First-principles data

We ran rev-vdW-DF2 on SnZnO2 [P4/nmm] and found that its volume is 15.1 Å^3/atom.
We ran PET-MAD-S 1.6 (machine-learned potential) on Hf1 N2 Ti1 [C2] and found that its volume is 10.7 Å^3/atom.
We ran PET-MAD-S 1.6 (machine-learned potential) on C1 Si5 [I4̄m2] (under uniaxial strain of -2% in the [001] direction) and found that its volume is 16.3 Å^3/atom.
When hexagonal boron nitride (ε_biax = -3% in the (0001) plane) is calculated with PBE+rVV10L, the volume is 8.8 Å^3/atom. In experiments on unstrained BN (P63/mmc), the volume is 9.04 Å³/atom (diffraction).
When Sc1 Sn2 V1 [Pmn2₁] (spin polarisation off) is calculated with GGA-PBEsol, the volume is 20.3 Å^3/atom.
When O6 Sc3 Y1 [R3] (ε_biax = +3% in the (112̄0) plane) is calculated with PET-OMat-S (machine-learned potential), the volume is 13.0 Å^3/atom.
When Ga3AlO6 [Cm] (-2% uniaxial strain along [010]) is calculated with PET-MAD-S 1.6 (machine-learned potential), the volume is 10.2 Å^3/atom.
When Co [Fm-3m] (no spin) is calculated with SCAN, the volume is 9.9 Å^3/atom. Measurements on Co (Fm-3m) find a volume of 11.13 Å³/atom (291 K, diffraction).